DFT results

formula & space group & system & theory & mean atomic volume [A^3/atom] & lab value \\
\hline
3C-Ag & - & at 6 GPa & SCC-DFTB (tight binding) & 18.3 & Ag (Fm-3m) at ambient pressure: volume = 17.05 Å³/atom (293 K, diffraction) \\
Al$_{5}$Ti & No. 164 & - & EAM (force field) & 17.2 & - \\
ScBN2 & P3m1 & - & LAK & 10.6 & - \\
ordered Mg$_{0.5}$Cd$_{0.25}$Zn$_{0.25}$Te & No. 156 & P3m1 order with 40% unlike pairs & SevenNet-0 (machine-learned potential) & 33.7 & - \\
MnNi$_{2}$Pt & No. 25 & +1% biaxial strain in the (001) plane & PBEsol & 12.4 & - \\
CoK$_{2}$O$_{4}$Ti & No. 25 & at 4 GPa & PBEsol & 11.4 & - \\
CsCl-type AlIr & - & - & LDA & 13.1 & - \\
V2WMo & Fm-3m & - & vdW-DF & 15.0 & - \\
LaRu$_{3}$Si$_{2}$ & No. 191 & - & PBE & 16.9 & LaRu3Si2 (P63/m): volume = 16.55 Å³/atom (diffraction) \\
wurtzite BP & - & - & PBE & 11.8 & BP (F-43m): volume = 11.77 Å³/atom (diffraction) \\
TiAl & P3m1 & - & PBE & 16.9 & - \\
ordered Cd$_{0.5}$Zn$_{0.5}$O & No. 8 & P1 order with 54% unlike pairs & MACE-MPA-0 (machine-learned potential) & 14.5 & - \\